First-principles data

strontium lead oxide (SrPbO₃) (P3m1, trigonal) was studied in PBEsol, where its volume equals 14.8 Å³ per atom. Experiment gives SrPbO3 (Pnma) a volume of 14.54 Å³/atom (diffraction).